Calculated properties

When AsI3 (arsenic(III) iodide) [No. 148] (-1% uniaxial strain along [1-100]) is calculated with LAK, the mh* (harmonic average over directions) is 1.522 mₑ. We ran PBEsol on ordered Sn0.25Si0.75O2 [No. 71] (+3% biaxial strain in the (010) plane) and found that its unit-cell parameter a is 5.826 Å, its lattice parameter b is 5.986 Å, its unit-cell parameter c is 6.439 Å, its calculated density is 4.895 g/cc, its mean nearest-neighbor separation is 1.825 Å and its shortest Si–X distance (X in the first shell) is 1.768 Å. We ran r2SCAN on TaNb2N3 [No. 71] and found that its cell volume per atom is 11 A^3/atom. We ran PBEsol on PbZrO3 (lead zirconium oxide) [No. 99] (+0.75% biaxial strain in the (001) plane) and found that its unit-cell parameter a is 4.144 Å, its unit-cell parameter c is 4.219 Å, its calculated density is 7.937 g/cc, its mean nearest-neighbor separation is 2.139 Å, its shortest Zr–X distance (X in the first shell) is 1.975 Å and its longest center-to-vertex distance in the Zr coordination polyhedron is 2.245 Å. Experimentally, unstrained PbZrO3 (Pbam) has a density of 8.3 g/cm³. When ZrPtS4 [No. 10] (-3% biaxial strain in the (100) plane) is calculated with LDA, the cell volume per atom is 18 A^3/atom. We ran PBE on ordered SrZr0.5Hf0.5O3 [No. 12] and found that its ⟨d⟩ from the Hf site to its 6 NNs is 2.100 Å. We ran HSE06+D3(BJ) on CuP2 [P21/c] (+1.6% uniaxial strain along [010]) and found that its calculated energy band gap is 1.5 eV. Experimentally, unstrained CuP2 (P21/c) has a band gap of 1.51 eV (optical absorption edge at room temperature). We ran r2SCAN+D3(BJ) on LiBeAs [No. 129] (+0.75% biaxial strain in the (110) plane) (remark: doubtful: the cell isn't fully relaxed) and found that its cell volume per atom is 14 A^3/atom. When unstrained LiBeAs (P4/nmm) is measured, the volume is 14.57 Å³/atom (diffraction). When ordered Ba0.5Sr0.5FCl [No. 74] (+0.5% uniaxial strain along [010]) is calculated with PET-MAD-S 1.6 (machine-learned potential), the cell volume per atom is 22 A^3/atom. When BP (boron monophosphide) [No. 42] is calculated with rev-vdW-DF2 (remark: doubtful: the gap is so narrow that the bands may be crossed or inverted), the calculated min. direct gap is 0.843 eV. Measurements on BP (F-43m) find a smallest direct gap of 4.25 eV (film, photo- and electroreflectance). When Hf2CoNi3Si4 [C222] is calculated with PET-OMat-S (machine-learned potential), the ΔEf is -0.7 eV atom⁻¹. We ran PBEsol on Pb3ZrNb2O9 [No. 99] (-0.8% uniaxial strain along [001]) and found that its unit-cell parameter a is 4.088 Å, its unit-cell parameter c is 12.20 Å, its calculated density is 8.496 g/cc, its mean nearest-neighbor separation is 2.142 Å, its shortest O–X distance (X in the first shell) is 1.954 Å and its longest center-to-vertex distance in the O coordination polyhedron is 2.155 Å. When TiTaCo6 [No. 123] (+4.5% biaxial strain in the (100) plane, other dimensions held) is calculated with MACE-MPA-0 (machine-learned potential), the strain energy is 62.44 meV/atom and the mean in-plane normal stress in the tension-positive convention is 16.85 GPa. When Cd3HgZnS5 [Cm] is calculated with MACE-MPA-0 (machine-learned potential), the bulk modulus B0 is 53 GPa. When Ca3BN3 [No. 123] is calculated with RPBE, the calculated min. direct gap is 0.805 eV. When CaMgOS [No. 8] is calculated with MACE-MPA-0+D3(BJ) (machine-learned potential), the arithmetic mean of the Voigt and Reuss shear moduli is 19.60 GPa, the E_Hill is 53.04 GPa, the maximum zone-centre vibrational frequency of the computational cell is 516.4 cm^-1, the Poisson's ratio (Hill) is 0.353, the isotropic aggregate VP is 5.814 km s⁻¹ and the transverse wave speed cT in a polycrystalline solid is 2.774 km s⁻¹. We ran PBE on ordered Cs0.5Rb0.5CuHfN2 [No. 121] (+0.5% biaxial strain in the (001) plane) (remark: doubtful: the gap is so narrow that the bands may be inverted) and found that its mh* (harmonic average over directions) is 1.528 mₑ. When ordered GaP0.25As0.5Sb0.25 [No. 121] is calculated with PBEsol, the mh* (harmonic average over directions) is 0.081 mₑ, the arithmetic mean of the Voigt and Reuss shear moduli is 41.81 GPa, the E_Hill is 104.0 GPa, the elastic stiffness constant C11 is 107.1 GPa and the elastic stiffness constant C12 is 47.64 GPa. We ran LDA on rock salt magnesia and found that its cell volume per atom is 9 A^3/atom. Experimentally, it has a volume of 9.35 Å³/atom (300 K, diffraction). When V2CN [No. 123] (-0.8% biaxial strain in the (110) plane) is calculated with LDA, the frequency of the lowest Γ-point optical mode (negative values denote imaginary frequencies) is 204.2 cm^-1. When gray arsenic (+2.4% uniaxial strain along [1-100]) is calculated with PBE+D4 (remark: without LO-TO splitting), the highest optical phonon frequency at Γ is 234 cm^-1. Experimentally, unstrained As (R-3m) has a highest zone-centre phonon of 257 cm⁻¹ (A1g mode, crystalline As, Raman spectroscopy). When ordered GaP0.25As0.75 [No. 38] is calculated with PBEsol, the calculated min. direct gap is 0.698 eV. When GaP0.25As0.75 (alloy, F-43m) is measured, the band gap is 1.72 eV (film, photoluminescence). When ordered Zr0.5Ti0.5Se2 [No. 119] is calculated with rSCAN, the mean density of states in a window of roughly ±0.2 eV centred on EF is 0.152 states/eV per atom. When Ge2Au2Te5 [P-3m1] is calculated with rev-vdW-DF2 (remark: doubtful), the mean density of states in a window of roughly ±0.2 eV centred on EF is 0.410 states/eV per atom. We ran LDA on HfWO5 [No. 107] (remark: doubtful: it includes the strain energy of another functional's geometry) and found that its ΔEf is -2.8 eV atom⁻¹. When Ta2VC3 [Immm] is calculated with LDA, the unit-cell parameter a is 3.058 Å, the lattice parameter b is 4.332 Å, the unit-cell parameter c is 9.149 Å, the calculated density is 12.30 g/cc, the mean nearest-neighbor separation is 2.139 Å and the shortest Ta–X distance (X in the first shell) is 2.151 Å. When Cu [Fd-3m] is calculated with MACE-MPA-0 (machine-learned potential), the cell volume per atom is 13 A^3/atom. When Cu (Fm-3m) is measured, the volume is 11.49 Å³/atom (180 K, diffraction). We ran SevenNet-l3i5 (machine-learned potential) on Au3Zn [No. 221] (remark: without LO-TO splitting) and found that its highest optical phonon frequency at Γ is 128 cm^-1. When TiWAl [P-6m2] (at 5 GPa) is calculated with PET-OMat-S (machine-learned potential), the cell volume per atom is 16 A^3/atom. We ran r2SCAN+D3(BJ)-ATM on InAgOTe [P3m1] (on the lattice of YAgOTe) and found that its mean density of states in a window of roughly ±0.2 eV centred on EF is 0.424 states/eV per atom and its mean magnitude of the group velocity on the Fermi surface is 4.336 10⁵ m/s. We ran PBE+SOC on HgBi3 [Pm-3m] and found that its mean density of states in a window of roughly ±0.2 eV centred on EF is 0.814 states/eV per atom. We ran SevenNet-0 (machine-learned potential) on perovskite zinc metagermanate [No. 62] and found that its energy difference ΔE with respect to the R3c phase is 26.92 meV/atom.